Q: What does r²SCANh give for PbLa8Ta3O21 (C2/m)?
A: The enthalpy of formation is -3.44 eV per atom.

Q: What does r²SCAN give for Mo3Zn (Pm-3n)?
A: The magnetic moment per atom is 0.00 μB/atom.

Q: What does HSE give for HfV4O12 (P21) (elements: metals)?
A: The formation energy of the most stable exchange antisite pair is 0.77 eV.

Q: What does r²SCAN give for BaWO4 (barium tungstate) (P21/c)?
A: The magnetic moment per atom is 0.00 μB/atom.

Task: estimate the r²SCAN result for KAs3O5 (C2/m).
Answer: volume 20.2 Å^3/atom

Q: What does r²SCAN give for Ti5TaBi2 (P4/mmm)?
A: The shear modulus G is 61 GPa and the Young's modulus E is 155 GPa.

Q: What does r²SCAN+rVV10 give for the (0001) surface of Ti17N18 (P3m1)?
A: The γ_surf is 0.81 J/m^2.

Q: What does r²SCAN+D4 give for Sc2C (discandium carbide) (R-3m)?
A: The volume is 17.6 Å^3/atom.

Task: estimate the r²SCAN+U result for WO3 (tungstic oxide) (R3c).
Answer: volume 13.3 Å^3/atom
Experiment gives WO3 (P21/c) a volume of 13.24 Å³/atom (diffraction).

Task: estimate the r²SCAN+rVV10 result for YVO4 (yttrium orthovanadate) (I41/amd).
Answer: D_calc 4.28 g/cc, ΔE vs. competing phases -192 meV per atom and cohesive energy 6.78 eV per atom
As measured, it has a density of 4.23 g/cm³ (single crystal, 300 K).

Task: estimate the DD-r²SCANH with spin-orbit coupling result for BaPa2O6 (P-31m).
Answer: bandgap difference (lowest direct − fundamental, DD-r2SCANH) 0.22 eV

Q: What does r²SCAN give for La3GaHf5Se3S10 (C2/m)?
A: The Wulff-averaged surface energy is 0.20 J/m^2, the dominant facet family's share of the equilibrium crystal shape (ECS) area is 80 %, the flatness of the equilibrium crystal shape is 7.16, the Wulff shape elongation is 1.07, the sphericity Ψ of the equilibrium particle shape is 0.51 and the ΔEf (5 nm particle) is -1.815 eV per atom.